DFT results

With LDA, we obtain for Ni2TiSi2 (space group No. 127) (fixed MoNi2Si2 cell) (remark: doubtful) a maximum local spin moment of 0.033 μB.
With PBEsol, we obtain for VMgO3 (space group No. 63) a maximum local spin moment of 0.754 μB.
Calculations on AgCuFe2O4 (space group P-6m2) with HSE03 (remark: doubtful: the run may have ended in a false, metastable or unconverged electronic or spin state) yield a maximum local spin moment of 0.977 μB.
With SCAN+rVV10, we obtain for CuAgF6 (space group No. 149) (+2.4% shear, axes [11-20] and [1-100]) a maximum local spin moment of 1.067 μB.
With LDA+U, we obtain for AlScMnS2Se2 (space group No. 1) a maximum local spin moment of 4.500 μB.
Measurements on unstrained MnF3 (monoclinic, C2/c) find an ordered moment of 4 μB (for Mn, neutron diffraction). Calculations on MnF3 (manganic fluoride) (space group No. 167) (fixed CoF3 cell) with HSE06 yield a maximum local spin moment of 3.891 μB.
In the lab, unstrained Ba2LaRuO6 (P-1) shows an ordered moment of 1.96 μB (powder, for Ru, neutron diffraction). With r2SCAN+rVV10, we obtain for Ba2LaRuO6 (space group P-1) (+1% biaxial strain in the (100) plane, other dimensions held) (remark: not the ground state) a maximum local spin moment of 1.824 μB, a strain-induced change in total energy of 2.834 meV/atom and a mean biaxial stress (tension positive) of 2.850 GPa.
With HSE06, we obtain for AlNiCrTi (space group No. 216) (ε_[001] = +2.4%, uniaxial) a maximum local spin moment of 3.771 μB, a strain-induced change in total energy of 2.399 meV/atom and a tension-positive uniaxial stress of 2.263 GPa.
Calculations on Er2Ba2O5 (space group No. 12) (biaxially strained by +1.5% in the (010) plane) with HSE06 yield a maximum local spin moment of 2.961 μB.
Calculations on NiCuGe3O8 (space group No. 8) (biaxially strained by -1.5% in the (100) plane) with r2SCAN+rVV10 yield a maximum local spin moment of 1.672 μB, a strain-induced change in total energy of 6.521 meV/atom and a mean biaxial stress (tension positive) of -6.959 GPa.
Calculations on NiSnO3 (nickel(II) stannate) (space group No. 148) (-2.25% uniaxial deformation along [11-20], cell otherwise fixed) with r2SCAN+rVV10 yield a maximum local spin moment of 1.688 μB.
Experiment gives VRbCl3 (P63/mmc) an ordered moment of 2.3 μB (for V, extrapolated to 0 K). With mBEEF, we obtain for VRbCl3 (space group No. 194) (remark: not the ground state) a maximum local spin moment of 2.685 μB.
Calculations on MnKCsF2Cl4 (space group No. 119) with WC yield a maximum local spin moment of 2.749 μB.
With r2SCAN+D3(BJ), we obtain for ZnVSrF6 (space group No. 149) a maximum local spin moment of 2.426 μB.
With DD-r2SCANH, we obtain for defect chalcopyrite manganese gallium sulfide a maximum local spin moment of 4.494 μB.
Measurements on Ba2MnWO6 (Fm-3m) find an ordered moment of 4.5 μB (cubic double perovskite, for Mn, 2 K, neutron powder diffraction). Calculations on double perovskite barium manganese tungstate with PBEsol+U (remark: not the ground state) yield a maximum local spin moment of 4.202 μB.
Calculations on OsFrF6 (space group No. 148) with r2SCAN+SOC yield a maximum local spin moment of 2.214 μB and a magnitude of the largest atomic orbital magnetic moment of 0.101 μB.
With PBEsol+U, we obtain for CuMn2InS4 (space group I-42m) (on the lattice of CuMn2InSe4) a maximum local spin moment of 4.558 μB.
With BEEF-vdW, we obtain for Sr3Cr2O6 (space group I4/mmm) a maximum local spin moment of 2.685 μB.
Calculations on NdCsS2 (space group No. 194) (at 3 GPa) with PBEsol yield a maximum local spin moment of 2.895 μB.
Calculations on Cd2MnI5Cl (space group Cm) (+3% uniaxial strain along [100]) with LDA+U yield a maximum local spin moment of 4.553 μB.
With mBEEF, we obtain for CrK2H5 (space group No. 123) a maximum local spin moment of 3.117 μB.
Calculations on Bi2CeLi3 (space group No. 164) ((10-10) plane strained biaxially by +1.5%, remaining dimensions unchanged) with WC yield a maximum local spin moment of 0.969 μB.
With PBEsol+SOC, we obtain for V2Rb2Br3Cl3 (space group No. 6) (remark: not the ground state) a maximum local spin moment of 2.602 μB and a magnitude of the largest atomic orbital magnetic moment of 0.022 μB.
With optB88-vdW, we obtain for MoNbSeTe3 (space group No. 156) (remark: doubtful: a missing or small moment may come from starting with too little spin, or none) a maximum local spin moment of 0.029 μB.
With PBEsol+SOC, we obtain for MnCN2 (manganese(II) carbodiimide) (space group No. 166) a maximum local spin moment of 4.298 μB and a magnitude of the largest atomic orbital magnetic moment of 0.001 μB.
Calculations on MnAgO2 (space group No. 12) with SCAN (remark: not the ground state) yield a maximum local spin moment of 3.696 μB.
With r²SCAN, we obtain for Li2NiO2 (space group P-3m1) a maximum local spin moment of 1.654 μB.
Calculations on AcCuTeO6 (space group P312) with PBEsol0 yield a maximum local spin moment of 1.020 μB.
Calculations on ZnMnIn2F6 (space group No. 225) (biaxially strained by -1% in the (110) plane) with r²SCAN yield a maximum local spin moment of 4.413 μB, a strain-induced change in total energy of 0.892 meV/atom and a mean biaxial stress (tension positive) of -1.009 GPa.
With DSH, we obtain for Au2NiF8 (space group No. 12) a maximum local spin moment of 1.860 μB.
Calculations on BiCr2AgF8 (space group No. 97) with HSE06 yield a maximum local spin moment of 3.301 μB.